PET-OMat-S (machine-learned potential) gives Mo6PtAl [Pm-3, cubic] (+1.5% strain applied along the [110] axis) a strain-induced change in total energy of 2.212 meV atom⁻¹ and an applied uniaxial stress (σ > 0 for tension) of 3.088 GPa. MACE-MPA-0 (machine-learned potential) gives YSc2Ga2N5 [R3m, rhombohedral] a bulk modulus B of 179 GPa. r2SCAN predicts that Pb2HfSnO6 [P4/mmm, tetragonal] (at 5 GPa) has a relative volume variation of -2.608 %. PET-MAD-S 1.6 (machine-learned potential) predicts that Nb5CN4 [R-3m, rhombohedral] has a volume per atom of 11.0 Å3/atom. PBE+U predicts that Sr3Ni10O17 [C2/m] has a highest spin magnetic moment among all atomic sites of 2.020 Bohr magnetons. PET-OMAD-S+D3(BJ) (machine-learned potential) gives wurtzite CuCl [P63mc] (+0.8% uniaxial strain along [1-100]) a strain-induced change in total energy of 0.043 meV atom⁻¹ and an applied uniaxial stress (σ > 0 for tension) of 0.107 GPa. PBEsol gives MgPdF4 [Cmmm] a volume per atom of 12.3 Å3/atom. PBEsol gives La2TiCoO6 [Fm-3m] (at 4 GPa) a magnetic moment per atom of 0.10 μ_B/atom. PBE predicts that B1 lithium hydride (-3% strain applied along the [110] axis) has a volume per atom of 7.8 Å3/atom. When unstrained LiH (Fm-3m) is measured, the volume is 8.16 Å³/atom (diffraction). PBE gives Pb2TeS [R-3m, rhombohedral] a formation energy from the elements of -0.45 eV/atom. PET-MAD-S 1.6 (machine-learned potential) gives rock-salt AgCl [Fm-3m] (+0.5% biaxial strain in the (001) plane) a volume per atom of 21.5 Å3/atom. When unstrained AgCl (Fm-3m) is measured, the volume is 21.33 Å³/atom (diffraction). PBEsol predicts that Na2Be2O3 [P21/c] (remark: without LO-TO splitting) has a highest phonon wavenumber at q = 0 (without LO–TO splitting) of 822 cm^-1. PET-OMat-S (machine-learned potential) predicts that CdMnTe2 [R3m, rhombohedral] (remark: not the ground state) has an energy per atom referenced to the P-3m1 structure of -104.7 meV atom⁻¹. PBEsol gives Hg8STe7 [Pmmm] (on the lattice of Sn8STe7) a mean nearest-neighbor separation of 2.954 Å and an average Hg-site bond length (6 nearest neighbors) of 3.112 Å. r2SCAN+SOC gives Ga4Sn3Pb [I-42m] a D(E) averaged from about 0.2 eV below to about 0.2 eV above EF of 0.444 states/eV per atom. PBE+U gives ZnO (zinc monoxide) a min. optical phonon freq. at Γ (imag. as negative) of 91.67 cm^-1.